Q: What does PBEsol give for CdCoTe2 (Cm)?
A: The magnetic moment is 0.00 μ_B/atom.

Task: estimate the PBE result for NaLiTiCoO4 (Cm) ([001], [010] shear strain component = +4.5%) (remark: doubtful).
Answer: magnetic moment 0.38 μ_B/atom

Q: What does LDA give for iron monoaluminide (Pm-3m) (+2% [001] uniaxial strain, lateral dimensions fixed)?
A: The magnetic moment is 0.34 μ_B/atom.

Task: estimate the PBEsol result for Ti2AlGaO6 (R3) (under biaxial strain of +3% in the (0001) plane, other dimensions fixed).
Answer: magnetic moment 0.20 μ_B/atom

Task: estimate the PBEsol result for MgMnOSe (Pm) (under biaxial strain of +1% in the (010) plane).
Answer: magnetic moment 0.00 μ_B/atom

Task: estimate the vdW-DF-cx result for CuV2S4 (Fd-3m) (at 1.5 GPa).
Answer: magnetic moment 0.39 μ_B/atom

Q: What does TPSS give for RhPt2Pd2Au3 (P2/m) (under biaxial strain of -3% in the (001) plane) (remark: doubtful)?
A: The magnetic moment is 0.04 μ_B/atom.

Task: estimate the HSE06 result for a 2D sheet of VCrCl6 (-0.5% in-plane uniaxial strain perpendicular to the shortest lattice vector).
Answer: magnetic moment 0.62 μ_B/atom

Q: What does PBEsol give for Ti3V3GeSi2 (P-62m)?
A: The magnetic moment is 0.17 μ_B/atom.

Task: estimate the r²SCAN result for Lu2MnNiO6 (P21/c).
Answer: magnetic moment 0.50 μ_B/atom
As measured, Lu2MnNiO6 (P21/c) has a saturation moment per atom of 0.52 μB (2.5 K, magnetometry).

Q: What does PBE give for Fe3Co3Ni4 (P4mm) (+2% uniaxial strain along [001])?
A: The magnetic moment is 1.55 μ_B/atom.
Measurements on unstrained Fe3Co3Ni4 (alloy, Fm-3m) find a saturation moment per atom of 1.459 μB (saturation magnetisation from 60-300 K extrapolated to 0 K).

Task: estimate the r²SCAN result for MoReS3Se (P3m1).
Answer: magnetic moment 0.11 μ_B/atom

Task: estimate the LDA result for FeCoPt2B2 (Fmm2).
Answer: magnetic moment 0.54 μ_B/atom

Task: estimate the PBEsol result for tetramanganese nitride (Pm-3m) (under biaxial strain of +1.2% in the (111) plane).
Answer: magnetic moment 0.30 μ_B/atom
As measured, unstrained Mn4N (Pm-3m) has a saturation moment per atom of 0.2 μB.

Q: What does LDA give for VPtSSe3 (Pm)?
A: The magnetic moment is 0.15 μ_B/atom.

Task: estimate the PBEsol result for Mn3Fe3O8 (R-3m) (remark: not the ground state).
Answer: magnetic moment 1.79 μ_B/atom